Task: estimate the r2SCAN+D3(BJ) result for rhombohedral InGaSeTe in #160.
Answer: calculated Eg^dir 0.957 eV

Q: What does HSE06@PBE give for the (010) facet of orthorhombic SnSi2Ge3 in #44 (slab thickness 18.2 Å, H-passivated)?
A: The calculated Eg^dir is 1.044 eV.

Task: estimate the HSE result for the (11-20) facet of rhombohedral PbSnSTe in #160 (t_film = 8.6 Å).
Answer: calculated Eg^dir 1.425 eV

Task: estimate the GGA-PBEsol result for an atomically thin sheet of rhombohedral GeBiSbTe4 in #160 (2-layer stack).
Answer: calculated Eg^dir 0.459 eV
When bulk GeBiSbTe4 (trigonal, R-3m) is measured, the band gap is 0.2 eV.

Q: What does HSE06@PBE give for an atomically thin sheet of monoclinic ordered In0.5Ga0.5Se in #6 (1L nanosheet)?
A: The calculated Eg^dir is 2.567 eV.

Task: estimate the PBE0@PBE result for Zr2Se3S3 in Pm.
Answer: calculated Eg^dir 2.054 eV

Task: estimate the GGA-PBE result for the (0001) facet of rhombohedral AlP in #166 (t_film = 6.6 Å).
Answer: calculated Eg^dir 2.453 eV
In the lab, bulk AlP (zincblende, F-43m) shows a smallest direct gap of 3.63 eV (at zone centre, extrapolated to 0 K).

Q: What does HSE03 give for the (110) facet of cubic AlN in #216 (t_film = 4.7 Å)?
A: The calculated Eg^dir is 3.053 eV.
As measured, AlN (F-43m) has a smallest direct gap of 5.93 eV (film, spectroscopic ellipsometry).

Q: What does HSEsol give for a (110) film of ScInN2 (about 9 Å thick ({100} on the underlying cubic axes))?
A: The calculated Eg^dir is 1.561 eV.

Q: What does PBE0@PBE give for monoclinic ZrSn3S8 in #12?
A: The calculated Eg^dir is 2.554 eV.

Q: What does HSE give for the (001) facet of rock-salt GaN (t_film = 12.8 Å)?
A: The calculated Eg^dir is 2.709 eV.
Measurements on bulk GaN (wurtzite, P63mc) find a band gap of 3.3 eV.

Task: estimate the PBEsol+D3(BJ) result for an atomically thin sheet of monoclinic ordered SnS0.5Se1.5 in #6 (2-layer stack).
Answer: calculated Eg^dir 0.851 eV

Q: What does HSE give for the (111) surface of diamond-cubic Ge in Fd-3m (13.3 Å film, hydrogen-capped)?
A: The calculated Eg^dir is 0.912 eV.

Q: What does HSE06@PBE give for the (001) facet of rock-salt NaBr (t_film = 8.9 Å)?
A: The calculated Eg^dir is 5.404 eV.
As measured, bulk NaBr (rock-salt, Fm-3m) has a band gap of 7.5 eV (approximate).

Q: What does HSE give for the (110) facet of cubic ZnTe in #216 (t_film = 4.2 Å)?
A: The calculated Eg^dir is 3.331 eV.
In experiments on bulk ZnTe (F-43m), the band gap is 2.26 eV.

Q: What does PBE0@PBE give for a (0001)-cut slab of SiO2 (~7 Å thick)?
A: The calculated Eg^dir is 6.234 eV.

Task: estimate the vdW-DF result for an atomically thin sheet of SiGe3H (bromine replacing the outermost hydrogen).
Answer: calculated Eg^dir 0.368 eV

Q: What does RPBE give for the (11-20) facet of trigonal TiSiC2 in #156 (t_film = 4.9 Å)?
A: The calculated Eg^dir is 0.568 eV.

Task: estimate the r²SCAN result for β-ZrNCl.
Answer: calculated Eg^dir 2.459 eV
Experimentally, it has a smallest direct gap of 3.4 eV (at an unstated temperature, by optical absorption).

Task: estimate the PBEsol+D3(BJ) result for an atomically thin sheet of monoclinic ordered In0.75Ga0.25Te in #6 (2-layer stack).
Answer: calculated Eg^dir 0.903 eV

Task: estimate the r²SCAN result for the (11-20) surface of PbSnSeTe in R3m (8.7 Å film).
Answer: calculated Eg^dir 1.026 eV

Task: estimate the LDA result for an atomically thin sheet of rhombohedral CdCl2 in #166 (1L nanosheet).
Answer: calculated Eg^dir 3.902 eV
In the lab, bulk CdCl2 (R-3m) shows a band gap of 6.4 eV (single crystal, near-normal-incidence reflectance).

Q: What does r²SCAN give for the (11-20) facet of rhombohedral In2Ga2AlAs5 in #160 (t_film = 4.2 Å)?
A: The calculated Eg^dir is 2.055 eV.

Task: estimate the r2SCAN+rVV10 result for an atomically thin sheet of monoclinic MoSSe in #8 (5-layer stack).
Answer: calculated Eg^dir 1.406 eV

Task: estimate the r²SCAN result for an atomically thin sheet of monoclinic SnPt2S2Se4 in #5 (2-layer stack).
Answer: calculated Eg^dir 1.490 eV

Q: What does LDA give for the (010) facet of orthorhombic SnS in #62 (t_film = 8.1 Å)?
A: The calculated Eg^dir is 1.105 eV.
Experiment gives bulk SnS (orthorhombic puckered-layer (Pmcn), Pnma) a smallest direct gap of 1.28 eV (300 K, polarized reflection/transmission).

Q: What does PBE+D3(BJ) give for a sheet of InGaSSe in R3m (3 layers)?
A: The calculated Eg^dir is 1.016 eV.

Task: estimate the LDA result for the (001) facet of monoclinic Si in #12 (slab thickness 11.0 Å, H-passivated).
Answer: calculated Eg^dir 1.200 eV
Experimentally, Si (Fd-3m) has a smallest direct gap of 3.29 eV (at 300 K, by electroreflectance, on a single crystal).

Q: What does HSE06@PBE give for rhombohedral Bi2Te3 in #166?
A: The calculated Eg^dir is 0.532 eV.
In the lab, it shows a smallest direct gap of 0.18 eV.

Q: What does HSE03 give for rhombohedral Cd2HgZn2S5 in #160?
A: The calculated Eg^dir is 1.451 eV.

Q: What does GGA-PBEsol give for Ga3PAs2 in P3m1?
A: The calculated Eg^dir is 0.774 eV.

Q: What does PBE0@PBE give for the (110) facet of orthorhombic ordered Ge0.5Si0.5O2 in #20 (t_film = 5.0 Å)?
A: The calculated Eg^dir is 7.167 eV.